Calculated properties

Formula	Symmetry	Theory	E_f [eV atom⁻¹]	measured
cubic Laves phase CeAl2	-	LAK	-0.53	formation enthalpy -175.73 kJ/mol (298 K)
Zn3P2S8	P-4n2	OFR2	-0.51	-
B6P	R-3m	MS2	-0.33	formation enthalpy -129.7 kJ/mol (298 K, from white phosphorus; uncertainty up to 25 kcal/mol; assumed Debye temperature used, vapour equilibrium)
rhombohedral GeTe	-	revPBE	-0.08	formation enthalpy -33.5 kJ/mol
C-type Sc2O3	-	revPBE	-3.38	formation enthalpy -1905 kJ/mol, or -3.949 eV/atom
Rb2Cu2TiS4	P4_2/mcm	PBE0	-1.22	-
MnNi	P4/mmm	B3LYP	-0.43	-
LuNi2B2C	I4/mmm	PBE+D3	-0.52	-
Zr5Sn3	P6_3/mcm	vdW-DF-cx	-0.62	formation enthalpy -569.6 kJ/mol (direct synthesis calorimetry)
CsErZnTe3	Cmcm	optB88-vdW	-1.14	-
LuCoC2	Amm2	r2SCAN+D3	-0.39	-
full-Heusler Ru2VGe	-	MACE-MPA-0 (a learned potential that was trained on PBE), at its own relaxed structure and not DFT's	-0.35	-